First-principles data

With r2SCAN+D3(BJ)+SOC, we obtain for a neutral Ge-on-Si antisite (site 2 of 2) in Pt2Pd4GeSi2 [P1] (27-atom cell) a density of states within about 0.4 eV of the Fermi level of 0.212 states/eV per atom.
Calculations on Ni3Si [P6_3/mmc] with PBEsol yield a density of states within about 0.4 eV of the Fermi level of 0.782 states/eV per atom.
Calculations on the point defect Ge_i^0 in SnGe [R3m] (32-atom cell) with LDA yield a density of states within about 0.4 eV of the Fermi level of 0.185 states/eV per atom.
Calculations on the point defect Mn_Ta in AlCo2Ta [Fm-3m] (1 in 8) with r²SCAN yield a density of states within about 0.4 eV of the Fermi level of 0.252 states/eV per atom, a spin polarisation near the Fermi level of 95.43 %, a net spin moment of the cell of 18 μB and a largest spin moment on one atom of 3.555 μB.
With r2SCAN+SOC, we obtain for the point defect Vac_Cu^0 in CuYSi [P4/nmm] (24-atom cell) a density of states within about 0.4 eV of the Fermi level of 0.333 states/eV per atom.
With vdW-DF3-opt2, we obtain for a neutral La vacancy in La2Ni9Si [Cmmm] (36-atom cell) a density of states within about 0.4 eV of the Fermi level of 1.135 states/eV per atom.
Calculations on Mn2Ag13Bi6O18 [R3m] (close pair) with r²SCAN yield a density of states within about 0.4 eV of the Fermi level of 0.157 states/eV per atom, a spin polarisation near the Fermi level of 22.94 %, a net spin moment of the cell of 5.127 μB and a largest spin moment on one atom of 2.400 μB.
With PBEsol, we obtain for the point defect Vac_Ta^0 (11-fold site) in RuTaB [Pmma] (36-atom cell) a density of states within about 0.4 eV of the Fermi level of 0.361 states/eV per atom.
Calculations on UGeTe [I4/mmm] with PBEsol yield a density of states within about 0.4 eV of the Fermi level of 2.098 states/eV per atom, a spin polarisation near the Fermi level of 73.65 % and a largest spin moment on one atom of 1.644 μB. Experimentally, UGeTe (I4/mmm) has an ordered moment of 1.5 μB (for U, 4 K, neutron powder diffraction).
With TM, we obtain for ZrPtIn5 [P4/mmm] a density of states within about 0.4 eV of the Fermi level of 0.466 states/eV per atom.
With r2SCAN+D3(BJ), we obtain for W3Pd13 [Amm2] a density of states within about 0.4 eV of the Fermi level of 0.710 states/eV per atom.
With HSE06, we obtain for the point defect H_i^0 in Ti2WNbO8 [Cmm2] (24-atom cell) a density of states within about 0.4 eV of the Fermi level of 0.312 states/eV per atom.
With PBEsol, we obtain for a neutral Ge-on-Pt antisite (site 3 of 3) in Pt5NiGe3 [Cm] (27-atom cell) a density of states within about 0.4 eV of the Fermi level of 0.280 states/eV per atom.
With HSE06, we obtain for the point defect Cd_Pd (site 4 of 4) in Bi2ZnPd9 [P4/mmm] (5.56% Cd) a density of states within about 0.4 eV of the Fermi level of 0.271 states/eV per atom.
With r²SCAN, we obtain for the point defect Zr_Cu^0 in CuRhZrSi2 [I-4m2] (25-atom cell) a density of states within about 0.4 eV of the Fermi level of 0.325 states/eV per atom.
With HISS, we obtain for the point defect Li_Au in AuTi4C2As [P-6m2] (1 in 4) a density of states within about 0.4 eV of the Fermi level of 0.451 states/eV per atom.
With HSE06, we obtain for the point defect Ag_i^0 in Al3AgNiPt [P3m1] (24-atom cell) (remark: doubtful: a label or description may not fit the structure that was computed) a density of states within about 0.4 eV of the Fermi level of 0.263 states/eV per atom.
Calculations on the point defect Vac_Sc^0 in Ni4ScMg [F-43m] (24-atom cell) with HISS yield a density of states within about 0.4 eV of the Fermi level of 0.598 states/eV per atom.
Calculations on the point defect Ag_Au in AuMn2CrN [P2] (1 in 6) with vdW-DF-cx yield a density of states within about 0.4 eV of the Fermi level of 0.833 states/eV per atom, a net spin moment of the cell of 0.045 μB and a largest spin moment on one atom of 2.905 μB.
With HSE06, we obtain for the point defect Ge_Cr in rocksalt CrN (1 in 16) (remark: not the ground state) a density of states within about 0.4 eV of the Fermi level of 0.073 states/eV per atom, a spin polarisation near the Fermi level of -19.45 %, a net spin moment of the cell of 44.42 μB and a largest spin moment on one atom of 2.669 μB.
With r2SCAN+D3(BJ), we obtain for the point defect Te_Se (site 1 of 5) in W3Ta2S5Se5 [Cm] (1 in 15) a density of states within about 0.4 eV of the Fermi level of 0.227 states/eV per atom.
Calculations on AgAu5 [Amm2] with r²SCAN yield a density of states within about 0.4 eV of the Fermi level of 0.288 states/eV per atom.
Calculations on the point defect Mo_V in VTi3N4 [Cmmm] (1 in 4) with vdW-DF2 yield a density of states within about 0.4 eV of the Fermi level of 0.508 states/eV per atom.
Calculations on the point defect Vac_N^0 (site 1 of 4) in Nb2Zr3CN4 [Cm] (30-atom cell) with HSE06 yield a density of states within about 0.4 eV of the Fermi level of 0.300 states/eV per atom.
With r²SCAN, we obtain for the point defect W_Ta^0 (next to 12 Co, 3 Ta and 1 W) in Co8WNbTa2 [P3m1] (36-atom cell) a density of states within about 0.4 eV of the Fermi level of 1.108 states/eV per atom, a spin polarisation near the Fermi level of -27.16 %, a net spin moment of the cell of 42.92 μB and a largest spin moment on one atom of 1.800 μB.
With AM05, we obtain for the point defect Vac_Pd^0 (site 5 of 5) in InPd14Zr [P4/mmm] (32-atom cell) a density of states within about 0.4 eV of the Fermi level of 1.058 states/eV per atom.
With rev-vdW-DF2, we obtain for Al substituting for Ta (site 2 of 2) in 6R-TaS2 [R3m] (1 in 8) a density of states within about 0.4 eV of the Fermi level of 0.412 states/eV per atom.
Calculations on CrVCaB6 [Imm2] with LDA yield a density of states within about 0.4 eV of the Fermi level of 0.381 states/eV per atom.
Calculations on the point defect C_i^0 in Sn2Ni2ScLa [C2/m] (24-atom cell) with r²SCAN yield a density of states within about 0.4 eV of the Fermi level of 0.530 states/eV per atom.
Calculations on the point defect Vac_Pt^0 (next to 8 Pt and 4 Rh) in Pt5Rh3 [C2] (32-atom cell) with TM yield a density of states within about 0.4 eV of the Fermi level of 1.554 states/eV per atom.
With HISS, we obtain for the point defect Ga_Zn (14-fold site) in Zn4NiRh3 [P4/mmm] (6.25% Ga) a density of states within about 0.4 eV of the Fermi level of 0.283 states/eV per atom.
With PBEsol, we obtain for the point defect Vac_Te^0 in Pd7Te [Fm-3m] (32-atom cell) a density of states within about 0.4 eV of the Fermi level of 1.282 states/eV per atom.